- alpha-cristobalite O$_2$Si (P4$_1$2$_1$2): SevenNet-0 (machine-learned potential) volume 15.4 Å^3/atom; vs experiment: volume = 14.40 Å³/atom (338 K, diffraction)
- Al$_4$AsP$_3$ (Cm): PW91 (remark: doubtful) electron effective mass m* 0.33 m_0
- ilmenite-type LiNbO$_3$ (R-3), +2.4% isotropic strain within the (0001) plane: HSE06@PBE computed lowest direct bandgap 5.846 eV; vs experiment: unstrained LiNbO3 (R3c): smallest direct gap = 4.3 eV (single crystal, 298 K, direct transition)
- Se$_6$SnSrTi$_2$ (P4/mmm): MACE-MPA-0 (machine-learned potential) formation energy -0.92 eV/atom